First-principles data

In the lab, CuCNS (P63mc) shows a band gap of 3.6 eV. According to GW (G₀W₀@r²SCAN), CuCNS (space group P6₃mc) has a calculated largest gap near E_F of 3.279 eV and a calculated occupied-unoccupied gap of 3.279 eV. At the HSE level, a nickel-on-calcium substitution (NiCa) in cubic pyrochlore Ca₂Ta₂O₇ (1 in 8) (remark: doubtful) shows a calculated largest gap near E_F of 3.801 eV. At the HSE level, a manganese-on-copper substitution (MnCu) in AgCu₂PSe₄ (space group I-42m) (1 in 8) (remark: doubtful: the moment doesn't fit the electron count, so bands are partly filled on this k-mesh) shows a calculated largest gap near E_F of 0.984 eV, a calculated occupied-unoccupied gap of 0.000 eV, a total spin magnetic moment of the cell of 4.25 μB and a maximum local spin moment of 4.356 μB. In experiments on undoped BaO (NaCl structure, Fm-3m), the band gap is 3.98 eV (2 K, direct, at X). According to HSE, a hydrogen-on-oxygen substitution (HO) in B1 BaO (1 in 16) has a calculated largest gap near E_F of 3.231 eV and a calculated occupied-unoccupied gap of 0.000 eV. At the HSE level, an iodine-on-selenium substitution (ISe) in Zn₃Se₂Te (space group Imm2) (1 in 10) shows a calculated largest gap near E_F of 1.983 eV and a calculated occupied-unoccupied gap of 0.000 eV. At the HSE level, AgBi₂Se₃Cl (space group P2₁/m) shows a calculated largest gap near E_F of 1.112 eV and a calculated occupied-unoccupied gap of 1.112 eV. At the r²SCAN level, a beryllium-on-silicon substitution (BeSi) in monoclinic Sr₂SiO₄ (1 in 4) shows a calculated largest gap near E_F of 4.004 eV and a calculated occupied-unoccupied gap of 1.266 eV. At the HSE level, a neutral Cr vacancy (4-fold site) in RbCrCl3 (space group P-1) (30-atom cell) (remark: not the ground state; doubtful) shows a calculated largest gap near E_F of 2.238 eV.